First-principles data

trigonal CsPt2O3 in P-3m1 by r2SCAN+rVV10 (remark: without LO-TO splitting) → top zone-centre optical mode 573 cm⁻¹
rhombohedral U3N5 in R-3m by DFT (r2SCAN) → maximum on-site magnetic moment 1.06 μ_B, μ0M 0.33 T, Fermi-level spin polarization magnitude 100 %, energy advantage of parallel spin alignment over the best alternative arrangement 63 meV per magnetic atom
cubic Ba2PdTeO6 in Fm-3m by DFT (r2SCAN) → volume per atom 14 Å³/atom
tetragonal KLaVO4 in P4/nmm by r2SCAN+U → formation enthalpy -2.9 eV atom⁻¹
orthorhombic Mg6CoNi2 in C222 by DFT (PBE) → magnetic moment 0.0 μB/atom
tetragonal ThPtGe in I41md by DFT (r2SCAN) → D_calc 12.51 g/cm3, decomposition energy (negative if stable) 27 meV atom⁻¹, cohesive energy (E_coh) 6.34 eV atom⁻¹, DOS at EF 0.67 per eV per atom
cubic Tl2PtF6 in Fm-3m by hybrid DFT (HSE06) → computed min. direct gap 4.08 eV
rhombohedral CaAl2Se4 in R-3m by HSEsol → volume per atom 26 Å³/atom
cubic vanadium(IV) oxide in Fd-3m by DFT (PBE) → D_calc 2.00 g/cm3, decomposition energy (negative if stable) -18 meV atom⁻¹, cohesive energy (E_coh) 6.24 eV atom⁻¹, DOS at EF 0.46 per eV per atom; vs lab value: VO2 (P21/c): density 4.65 g/cm³ (specific gravity), cohesive energy 5.96 eV per atom (heats of formation)
MnI2 in Pna21 by r2SCAN+U+rVV10 → volume per atom 39 Å³/atom
orthorhombic EuPdIn in Pnma by DFT (PBE) → maximum on-site magnetic moment 6.72 μ_B, μ0M 0.00 T, Fermi-level spin polarization magnitude 0.0 %, energy advantage of parallel spin alignment over the best alternative arrangement -1 meV per magnetic atom
orthorhombic YBiSe3 in Pnma by r2SCAN+rVV10 → formation enthalpy -1.3 eV atom⁻¹
AgGaSi2P4 in I-4 by DD-r2SCANH with spin-orbit coupling → computed bandgap energy 1.9 eV
rhombohedral KNa2BiCl6 in R3 by HSEsol → computed bandgap energy 5.1 eV
hexagonal Gd2MnCl in P63/mmc by DFT (PBE) → maximum on-site magnetic moment 7.14 μ_B, μ0M 1.63 T, Fermi-level spin polarization magnitude 34 %, energy advantage of parallel spin alignment over the best alternative arrangement -1 meV per magnetic atom
delta-lithium aluminium oxide by DFT (PBE) → volume per atom 8 Å³/atom; vs lab value: LiAlO2 (P41212): volume 10.52 Å³/atom (diffraction)
tetragonal CdMn3Te4 in I-42m by DFT (r2SCAN) → formation enthalpy -0.6 eV atom⁻¹
Sc3SbI6 in Cm by rev-vdW-DF2 → D_calc 4.40 g/cm3
cubic zinc selenogallate in Fd-3m by HSE06+D3 → volume per atom 21 Å³/atom
monoclinic Na6CuPd2O6 in C2/m by DFT (r2SCAN) → formation enthalpy -1.2 eV atom⁻¹
tetragonal W2ReB2 in P4/mnc by DFT (r2SCAN) → volume per atom 11 Å³/atom
S2Cl3 in P-1 by r2SCAN+D4 → computed min. direct gap 2.66 eV
tetragonal LuV2Si2C in P4/mmm by DFT (r2SCAN) → D_calc 6.76 g/cm3, cohesive energy (E_coh) 5.72 eV atom⁻¹, DOS at EF 0.348 per eV per atom
orthorhombic Dy3TiBi5 in Pbcm by r2SCAN+rVV10 (remark: 4f moments left out) → magnetic moment 0.0 μB/atom
trigonal caesium hexafluorohafnate in P-3m1 by hybrid DFT (HSE06) → computed bandgap energy 9.4 eV
rhombohedral InVCl3 in R-3 by r2SCAN+U+rVV10 → maximum on-site magnetic moment 2.47 μ_B, μ0M 0.00 T, energy advantage of parallel spin alignment over the best alternative arrangement -12 meV per magnetic atom
orthorhombic NaCoMnO4 in Imma by DFT (PBE) → D_calc 4.49 g/cm3, decomposition energy (negative if stable) 31 meV atom⁻¹, cohesive energy (E_coh) 4.69 eV atom⁻¹
rhombohedral Ga7Sb5Te3 in R3m by DFT (r2SCAN) → D_calc 5.49 g/cm3, decomposition energy (negative if stable) 24 meV atom⁻¹, cohesive energy (E_coh) 2.91 eV atom⁻¹
L10 manganese aluminum by DFT (r2SCAN) → maximum on-site magnetic moment 3.17 μ_B, μ0M 0.00 T, Fermi-level spin polarization magnitude 0.0 %, energy advantage of parallel spin alignment over the best alternative arrangement -48 meV per magnetic atom; vs lab value: MnAl (phase not stated): saturation magnetisation 0.73 T; MnAl (τ, P4/mmm): ordered moment 1.94 μB (for Mn)
tetragonal CeCo2B2C in I4/mmm by DFT (r2SCAN) → D_calc 7.45 g/cm3, decomposition energy (negative if stable) 6 meV atom⁻¹, cohesive energy (E_coh) 5.98 eV atom⁻¹, DOS at EF 0.31 per eV per atom
triclinic NiSe6Br2 in P-1 by DD-r2SCANH with spin-orbit coupling → computed bandgap energy 1.7 eV
tetragonal ordered CuI0.5Cl0.5 in P-4m2 by r2SCAN+rVV10 → formation enthalpy -0.3 eV atom⁻¹